Calculated properties

hybrid DFT (HSE06) predicts that Ag2S2SnTe (space group Cmc21, No. 36) (+1.5% [100] uniaxial strain, lateral dimensions fixed) has a calculated smallest direct gap of 1.199 eV, an energy relative to the unstrained cell of 1.107 meV/atom and a uniaxial stress, positive in tension of 0.920 GPa.
SCAN0 predicts that Mg2Se4Sn (space group Fd-3m, No. 227) has a calculated smallest direct gap of 1.271 eV.
PBE0 gives GeF4 (space group Fdd2) a calculated smallest direct gap of 8.679 eV.
MS2 predicts that lanthanum yttrium oxide (LaYO3) (space group P-6m2, No. 187) has a calculated smallest direct gap of 2.377 eV.
HSE06+D3 gives indium selenoiodide (InSeI) (space group P3m1, No. 156) a calculated smallest direct gap of 2.556 eV.
mBEEF gives RbTe (space group P-62m, No. 189) a calculated smallest direct gap of 1.486 eV.
DD-RSH-CAM predicts that F3H3Mo (space group R3m, No. 160) (under 8 GPa) has a calculated smallest direct gap of 6.216 eV.
LAK gives In2O6SnSr (space group R-3, No. 148) (ε_biax = +1% in the (0001) plane) a calculated smallest direct gap of 2.974 eV.
hybrid DFT (HSE06) gives Cd2Cl12Ir2KRb (space group C2, No. 5) (under uniaxial strain of -1% in the [100] direction) a calculated smallest direct gap of 3.817 eV.
GW (G0W0 from r2SCAN) gives SeTe2 (space group R3m, No. 160) (ε_biax = +2.4% in the (0001) plane, all other strains zero) a calculated smallest direct gap of 0.952 eV.
DD-r2SCANH gives tetragonal perovskite strontium hafnate (under 3 GPa) a calculated smallest direct gap of 6.686 eV. As measured, SrHfO3 (Pnma) has a band gap of 6.1 eV (film, spectroscopic ellipsometry).
MN15 gives 3R-tungsten disulfide ([1-100]–[11-20] shear strain: +3%) a calculated smallest direct gap of 3.876 eV. In experiments on unstrained WS2 (3R, R3m), the smallest direct gap is 2.06 eV (77 K, A exciton transition energy, exciton binding not added).
GW (G0W0 from r2SCAN) gives Tl2MgFCl3 (space group Immm) a calculated smallest direct gap of 4.634 eV.
TPSSh gives O6SeY2 (space group I-42m, No. 121) a calculated smallest direct gap of 5.084 eV.
rVV10 gives C10H8Br2Fe (space group P21, No. 4) a calculated smallest direct gap of 2.613 eV.
DFT (PBEsol) gives Sc5GaN6 (space group C2/m) (+3% biaxial strain in the (001) plane) a calculated smallest direct gap of 1.224 eV.
DFT (r2SCAN) gives CdLiPS4 (space group I-4, No. 82) a calculated smallest direct gap of 3.594 eV.
hybrid DFT (HSE06) gives GeCu2O4 (space group C2/c) (-1.5% biaxial strain in the (110) plane) a calculated smallest direct gap of 3.880 eV and a largest spin moment on one atom of 0.740 μB. When unstrained GeCu2O4 (I41/amd) is measured, the ordered moment is 0.89 μB (for Cu, 2 K, neutron powder diffraction).
HSE06+D3 gives P (space group R-3m) a calculated smallest direct gap of 4.083 eV. Experiment gives P (black phosphorus (orthorhombic layered), Cmce) a band gap of 0.29 eV (2 K, photoluminescence).
hybrid DFT (HSE06) predicts that cadmium pyrotantalate (Cd2Ta2O7) (space group C2/m, No. 12) has a calculated smallest direct gap of 5.024 eV.
hybrid DFT (HSE06) predicts that Hg3MgSe3Te (space group Amm2, No. 38) has a calculated smallest direct gap of 0.408 eV.
GW (G0W0 from LDA) gives W2S2SeTe (space group P3m1) (-2% biaxial strain in the (0001) plane) a calculated smallest direct gap of 1.843 eV.
HISS gives C10H10Cl4N2Pt (space group C2/m, No. 12) a calculated smallest direct gap of 2.588 eV.
PBEsol+D3 gives C7H9N (space group Fdd2) (at 0.5 GPa) a calculated smallest direct gap of 3.989 eV.
DSH gives CsLiZrF6 (space group P312) (+1.5% biaxial strain in the (0001) plane) a calculated smallest direct gap of 13.10 eV.
TPSSh gives BTe3O3F15 (space group P63/m) (+1.5% biaxial strain in the (0001) plane) a calculated smallest direct gap of 5.800 eV.
hybrid DFT (HSE06) gives Ag3C4LiN4S4 (space group P1, No. 1) a calculated smallest direct gap of 4.169 eV.
DD-RSH-CAM predicts that C6H13ClN2 (space group Cmc21, No. 36) has a calculated smallest direct gap of 8.483 eV.
hybrid DFT (HSE06) predicts that Cd5Mg3S7Te (space group Cm, No. 8) has a calculated smallest direct gap of 2.379 eV.
OFR2 gives AlCaInSe4 (space group I-4, No. 82) (ε_biax = +2% in the (100) plane, all other strains zero) a calculated smallest direct gap of 2.517 eV.
M06-HF gives BiLi6O8Ta (space group Fmm2, No. 42) (under uniaxial strain of -2% in the [010] direction) a calculated smallest direct gap of 10.32 eV.
GW (G0W0 from PBEsol) predicts that Mg2PbTe4Zn (space group Pm, No. 6) has a calculated smallest direct gap of 2.038 eV and a median energy of the optical transitions of 4.763 eV.